DFT results

Crystal & Space group & System & Functional & Remark & Cell volume per atom [Å³/atom] & observed \\
\hline
HgMg₆S₂Te₈Zn₃ & Cm & biaxially strained by -1% in the (100) plane & r2SCAN & - & 30 & - \\
Co₂Ta₃V & Fmm2 & +0.5% axial strain in the [001] direction & r2SCAN & - & 15 & - \\
Cr7Pb & I4/mmm & - & r2SCAN & doubtful: it relaxed to a cell whose proportions differ from the given one's by over 8% & 16 & - \\
CdI₆Mg₂ & C2/m & at 4 gigapascals & rev-vdW-DF2 & - & 30 & - \\
chalcopyrite ZnGeAs2 & I-42d & +1.6% uniaxial strain along [100] & PBEsol & - & 23 & unstrained ZnGeAs2 (I-42d): volume = 22.40 Å³/atom (diffraction) \\
CSe₂ & P4₂/mnm & at 1.5 gigapascals & LDA & - & 24 & - \\
CdCu₂GeTe₄ & I4̄ & biaxially strained by -4.5% in the (001) plane & vdW-DF2 & - & 32 & - \\
Fe₃Mo & Pm3̄n & - & LAK & doubtful & 14 & - \\
CH₄N₂Te & P2₁2₁2 & at 0.5 gigapascals & r2SCAN+rVV10 & - & 13 & - \\
Co₂Nb₃Rh & Cm & at 12 gigapascals & PET-OMat-S (machine-learned potential) & - & 14 & - \\
PtS₆Se₂Zr₃ & R3̄m & +0.8% axial strain in the [0001] direction & PBEsol & - & 22 & - \\
Cr₅Nb₃ & Cmmm & - & PBEsol & - & 14 & - \\
Al₂BIn₃P₆ & P3m1 & at 6 gigapascals & r2SCAN & - & 20 & - \\
Bi₃S₄ & R3̄m & - & vdW-DF3-opt2 & - & 26 & - \\
BaSrPt & P4/nmm & - & r2SCAN & - & 35 & - \\
AlCoCu₂Pt₂ & Fmm2 & - & PET-OMat-S (machine-learned potential) & - & 14 & - \\